Calculated properties

r²SCAN predicts that B2 AgZn (-2.25% (001) biaxial strain) has a volume of 15.5 Å^3/atom. Measurements on unstrained AgZn (Pm-3m) find a volume of 15.72 Å³/atom (diffraction).

MACE-MPA-0 (machine-learned potential) predicts that full-Heusler FeCo2In has a volume of 13.4 Å^3/atom. Measurements on FeCo2In (Fm-3m) find a volume of 11.67 Å³/atom (diffraction).

PBE gives a sheet of Nb2SSe3 a D(E) averaged from about 0.2 eV below to about 0.2 eV above EF of 0.807 states/eV per atom.

r²SCAN predicts that W3MoGe2Si6 [C2/m] has an E_f of -0.22 eV per atom.

optB88-vdW gives Cr1 Se1 Te1 [P3m1, no. 156] (shear strain of +1.5% between the [0001] and [11-20] directions) a D(E) averaged from about 0.2 eV below to about 0.2 eV above EF of 0.531 states/eV per atom, an average electron speed at the Fermi level of 4.353 10⁵ m/s, a spin polarization near the Fermi level of 48.59 %, a largest single-site spin moment (m_max) of 2.894 μ_B, an E_strain of 0.217 meV/atom and a shearing stress of 0.209 GPa.

r²SCAN+rVV10 predicts that Fe2 Pt3 [R-3m, no. 166] (ferromagnetically ordered) has a D(E) averaged from about 0.4 eV below to about 0.4 eV above EF of 0.740 states/eV per atom, a spin polarization near the Fermi level of -26.17 % and a largest single-site spin moment (m_max) of 2.916 μ_B.

PBE predicts that Ta2Nb3N5 [Cm] (-1% biaxial strain in the (001) plane) has a volume of 10.8 Å^3/atom.

PBE predicts that La1 O6 Ti2 Y1 [P4/mmm, no. 123] has an E_f of -3.09 eV per atom.